Ca5(PO4)3F (P6_3/m, #176) | r2SCAN, at 300 K with vibrations | atomic volume 12.6 Å³/atom; vs lab value: volume 12.55 Å³/atom (diffraction)
wakefieldite (YVO4) | DFT (PBE) (remark: the highest polar mode's) | transverse optical phonon frequency at the Γ point 790 cm-1